First-principles data

Measurements on Ba2YInSe5 (Cmc21) find a = 4.252, b = 18.74, c = 13.271 Å (153 K, diffraction, on the paper's own axes).
Task: estimate the BEEF-vdW result for Ba2YInSe5 in Cmc21.
Answer: unit-cell parameter a 4.328 Å, unit-cell edge length b 19.238 Å and unit-cell edge length c 13.562 Å

Experimentally, Zn2Te3O8 (C2/c) has a = 12.681, b = 5.2, c = 11.786 Å (single crystal, single-crystal X-ray diffraction, on the paper's own axes).
Task: estimate the PBE+D3 result for zincospiroffite (Zn₂Te₃O₈).
Answer: unit-cell parameter a 12.641 Å, unit-cell edge length b 5.227 Å, unit-cell edge length c 11.825 Å and β 99.68 °

In experiments on La3CuGeSe7 (P63), a = 10.62 Å (hexagonal).
Task: estimate the r2SCAN+D4 result for La₃CuGeSe₇ in P6₃.
Answer: unit-cell parameter a 10.733 Å and unit-cell edge length c 6.164 Å

As measured, LaV2Al20 (Fd-3m) has a = 14.622 Å (diffraction).
Task: estimate the HSEsol result for LaV₂Al₂₀ in Fd-3m.
Answer: unit-cell parameter a 14.437 Å

When Ti3AlC2 (P63/mmc) is measured, a = 3.07, c = 18.57 Å (MAX phase).
Q: What does PBE give for Ti₃AlC₂ (titanium aluminium carbide 312) in P6₃/mmc?
A: The unit-cell parameter a is 3.079 Å and the unit-cell edge length c is 18.660 Å.

Task: estimate the r2SCAN+D3 result for Ir2S3 in Pbcn.
Answer: unit-cell parameter a 8.464 Å, unit-cell edge length b 6.004 Å and unit-cell edge length c 6.142 Å

In experiments on ZrAg (P4/nmm), a = 3.47 Å (TiCu type (B11)).
Q: What does LDA give for gamma-CuTi-type ZrAg?
A: The unit-cell parameter a is 3.416 Å and the unit-cell edge length c is 6.449 Å.

In the lab, Cs2HgSn3S8 (P212121) shows a = 7.667, b = 12.341, c = 17.901 Å (293 K, diffraction, on the paper's own axes).
Q: What does PBE give for Cs2HgSn3S8 in P212121?
A: The unit-cell parameter a is 7.897 Å, the unit-cell edge length b is 13.550 Å and the unit-cell edge length c is 18.247 Å.

Q: What does LAK give for K2CuGa3Se6 in C2/c?
A: The unit-cell parameter a is 11.223 Å, the unit-cell edge length b is 11.243 Å, the unit-cell edge length c is 20.850 Å and the β is 97.98 °.

In the lab, MgB2 (P6/mmm) shows a = 3.085, c = 3.522 Å (hexagonal AlB2-type, 300 K, single-crystal x-ray diffraction).
Task: estimate the AM05 result for AlB2-type magnesium diboride in P6/mmm.
Answer: unit-cell parameter a 3.064 Å and unit-cell edge length c 3.493 Å

When ThSi (Pnma) is measured, a = 7.88, b = 4.15, c = 5.89 Å (diffraction, on the paper's own axes).
Q: What does r2SCANh give for ThSi in Pnma?
A: The unit-cell parameter a is 7.934 Å, the unit-cell edge length b is 4.149 Å and the unit-cell edge length c is 5.927 Å.

Experiment gives MgBr2 (P-3m1) a = 3.81, c = 6.26 Å (powder X-ray diffraction).
Q: What does MS2 give for MgBr₂ (magnesium dibromide) in P-3m1?
A: The unit-cell parameter a is 3.836 Å and the unit-cell edge length c is 6.700 Å.